First-principles data

barium lanthanum zinc sulfide BaLa2ZnS5 (I4/mcm, no. 140), (112) facet; the study of adsorption in HSE06+D4 (starting from r²SCAN's structures); E_ads of CO (HSE06+D4) -0.48 eV
La3AsS3 (P213); DFT (r2SCAN); magnetization M 0.00 μ_B/atom
LaCuSe2 (P21/c), (11-1) surface; r²SCAN+rVV10; IP 4.95 eV
barium niobium oxide Ba3Nb2O8 (R-3, no. 148), spin polarisation off; DFT (r2SCAN); E_form -3.16 eV per atom
HfZrO4 (P-4m2), carriers: electrons; HSE06 with spin-orbit coupling where it matters, over all directions; m_e* 0.94 m₀
ordered Ga0.25Al0.75P (P-43m, no. 215), silicon-for-phosphorus substitution; the study of a defect (r²SCAN, against HSE06's band edges); E_form (mid-gap Fermi level, growth conditions favoring the defect) 1.39 eV
Ca4V2O9 (P-3c1); hybrid DFT (HSE06); computed min. direct gap 3.68 eV
Ti-Ni-Zn compound TiNiZn2 (F-43m, no. 216); DFT (r2SCAN); magnetization M 0.00 μ_B/atom
yttrium magnesium silicide YMg2Si2 (P-3m1, no. 164); DFT (r2SCAN); average energy of a set of vacancies 0.88 eV
ordered Ba0.5Sr0.5O (R-3m, no. 166), beryllium at an interstitial site; DFT (r2SCAN) (remark: may include the filling of a band, with the framework broken); Be–host binding energy for a single guest atom -1.96 eV
HfIr2 (Cmmm), (511) surface; DFT (r2SCAN); E_surf 2.80 J m⁻²
Na4Ge2Te5 (P-1); DFT (r2SCAN); G-modulus 11 GPa; elastic modulus 26 GPa
barium gallium oxide Ba6Ga2O (P21/c, no. 14), (10-4) facet; DFT (r2SCAN) (remark: on (10−4), next to Ba); energy barrier for NH3 dissociation from the molecularly adsorbed state (r²SCAN) 0.63 eV; kinetic barrier to dissociative adsorption of NH3 gas with the r2SCAN meta-GGA 0.02 eV; NH3 dissociation TS energy (r2SCAN) 0.021 eV
Ta-Nb-Pt compound Ta2NbPt3 (Pmma, no. 51); DFT (r2SCAN); D_calc 17.82 g/cm³; decomposition energy ΔE_d (compound minus competing phases) 4 meV/atom; cohesive energy (E_coh) 7.26 eV per atom; total DOS at the Fermi energy 0.47 per eV per atom
magnesium scandium vanadium oxide Mg7Sc16VO32 (P-43m, no. 215); r²SCAN0; D_calc 3.63 g/cm³; decomposition energy ΔE_d (compound minus competing phases) 68 meV/atom
half-Heusler MgAgSb, (110) facet, slab: large; RPBE; OOH adsorption energy (RPBE) 2.503 eV
scandium iridium boride Sc2Ir6B (Fm-3m, no. 225), (110) facet; DFT (r2SCAN); WF 4.49 eV
strontium nickel oxide SrNi4O8 (R-3m, no. 166); r²SCAN+U; D_calc 4.50 g/cm³; decomposition energy ΔE_d (compound minus competing phases) 38 meV/atom
Mo1 O6 Te1 Zn1 (P21212, no. 18); r²SCAN+D4; static dielectric constant 16.8
CdAs4 (P21/c); r²SCAN+rVV10; G-modulus 22 GPa; elastic modulus 58 GPa
barium magnesium silicide BaMg6Si2 (P4/mmm, no. 123); DFT (r2SCAN); magnetization M 0.00 μ_B/atom
NbSi15B8P8 (C2), (221) surface; DFT (r2SCAN) (remark: may be polar); E_surf 1.56 J m⁻²
YRu2Si2 (I4/mmm); DFT (r2SCAN); E_form -0.97 eV per atom
potassium copper telluride KCuTe (P63/mmc, no. 194); an optimally tuned hybrid (PBE-based, with a spin-orbit correction); computed smallest vertical gap minus fundamental gap at the optimally tuned hybrid level 0.00 eV
thallium strontium chloride TlSrCl3 (Pnma, no. 62); DFT (r2SCAN); magnetization M 0.00 μ_B/atom
chalcopyrite BeSnP2; r²SCAN+rVV10; G-modulus 55 GPa; elastic modulus 135 GPa
cesium aluminum telluride Cs3AlTe3 (P21/c, no. 14); DFT (r2SCAN); V/N 46.6 A^3/atom; vs measured: volume 44.95 Å³/atom (293 K, diffraction)
B1 K3 P2 (C2/c, no. 15), (11-1) facet; r²SCAN+rVV10; IP 3.19 eV
Sr-Pt-Cd compound Sr2Pt2Cd (Immm, no. 71); DFT (r2SCAN); D_calc 9.04 g/cm³; decomposition energy ΔE_d (compound minus competing phases) 1 meV/atom; cohesive energy (E_coh) 4.02 eV per atom; total DOS at the Fermi energy 0.45 per eV per atom
C40 NbSi2 (P6222); OFR2; V/N 14.5 A^3/atom; vs measured: volume 14.60 Å³/atom (diffraction)
titanium tungsten boride TiWB2 (Amm2, no. 38); DFT (r2SCAN); E_form -0.82 eV per atom
potassium titanium tantalum oxide KTiTaO5 (Pnma, no. 62); TASK; computed band gap 4.36 eV